DFT results

## (11-20)-oriented K4ZnPAs surface [R3m, No. 160], 14.1 Å film
PW91 results
computed smallest direct gap: 0.552 eV

## Mo2SSe3 [P3m1], neutral Mo vacancy (next to 3 S and 3 Se), 24-atom cell
DFT (PBE) results
remark: doubtful
total spin moment per cell: 0.200 μ_B
maximum atom-resolved spin moment: 0.035 μ_B

## NiIn2 [I4/mcm]
PET-OMat-S (machine-learned potential) results
C44: 21.40 GPa
ν_H: 0.335
polycrystalline longitudinal sound velocity: 3.192 km s⁻¹
aggregate shear-wave velocity V_S: 1.588 km s⁻¹
Debye temperature (elastic): 198.7 K

## (0001)-oriented hcp Ag surface [P63/mmc, No. 194], 4.7 Å film
DFT (PBEsol) results
E_vac − E_F: 4.66 eV
measured: Ag (Fm-3m): work function = 4.52 eV

## MgZnO2 [Pmn21], (100) surface, 6.5 Å film
HSE06@PBE results
computed bandgap: 3.99 eV
measured: MgZnO2 (alloy, P63mc): band gap = 4.5 eV (film)

## (10-10)-oriented Li3LaBi2 surface [P-3m1, No. 164], 16.2 Å film
r2SCAN meta-GGA results
computed bandgap: 0.32 eV

## TiMoSe4 [P-6m2, No. 187], Nb replacing Ti (Nb_Ti), 25% Nb
r2SCAN+D3(BJ) results
mean density of states in a window of roughly ±0.4 eV centred on E_F: 0.330 states/eV per atom

## (10-10)-oriented V2C surface [P-3m1, No. 164], 12.4 Å film
DFT (PBEsol) results
mean density of states in a window of roughly ±0.2 eV centred on E_F: 0.774 states/eV per atom

## MgZrInC [P-6m2], O substituting for C, 1 in 8
r2SCAN+rVV10 results
remark: doubtful: it includes the strain energy of another functional's geometry
substitution energy E_sub: -4.26 eV

## (110)-oriented CuAlTe2 surface [I-42d, No. 122], 6.5 Å film
DFT (PBE) results
E_vac − E_CBM: 4.85 eV

## HfSnS4 [C2/m, No. 12], 2D slab, 2 layers
PBE+D3(BJ) results
cleaving energy: 0.36 J m-2

## InGaS2 [R3m, No. 160], 2D slab, 1 layer
PBE+D3(BJ) results
average electron effective mass: 0.22 m_e

## (100)-oriented Ag2Ti2SiGe surface [Pmn21, No. 31], 7.6 Å film
DFT-LDA results
remark: doubtful: it includes the strain energy of another functional's geometry
γ_surf: 1.92 J m-2

## Y2GeSiO7 [Cm, No. 8], Cl replacing O (Cl_O) (site 5 of 5), 1 in 21
DFT (PBE) results
total spin moment per cell: 1 μ_B
maximum atom-resolved spin moment: 0.174 μ_B

## Ge3C2S2 [P3, No. 143], neutral C interstitial (C_i), 28-atom cell
DFT (PBEsol) results
remark: doubtful: the cells may differ in a second way, such as a distortion that only some of them made, so their differences needn't come from the stated change
mean density of states in a window of roughly ±0.4 eV centred on E_F: 0.007 states/eV per atom

## 2H-CdI2, 2D slab, 1 layer
HSE06@PBE results
ionization potential (IP): 6.86 eV